Computed values

GW (G0W0 from r2SCAN) gives Ba₃As₂Sb (P6̄2m) (-3.6% biaxial strain in (101̄0), no Poisson relaxation) a calculated band gap of 1.04 eV.
rSCAN predicts that MnAs (P6₃/mmc) has a calculated band gap of 0.00 eV. In experiments on it, the band gap is 0 eV (a metal, no gap).
DFT-HSE06 gives LiAlSiGeO₆ (P2) a calculated band gap of 6.29 eV.
PBE0 gives InN (ε_biax = +0.75% in the (0001) plane) (remark: doubtful: the step to a band edge, which was taken from another method's bands, may not hold here) a calculated band gap of 1.19 eV. As measured, unstrained InN (P63mc) has a band gap of 0.7 eV (300 K, direct).
EV93 predicts that K₄CuAgSbBi (Cm) ([001] axis strained uniaxially by +0.5%) has a calculated band gap of 1.32 eV.
DFT-PBEsol predicts that WCoPt₂ (I4/mmm) (FM ordering) has a calculated band gap of 0.00 eV.
DD-r2SCANH gives C₈H₆I₄ (P1̄) (under 3 GPa) a calculated band gap of 3.52 eV.
HSEsol predicts that Ta₇In (Cmmm) (under 9 GPa) has a calculated band gap of 0.00 eV.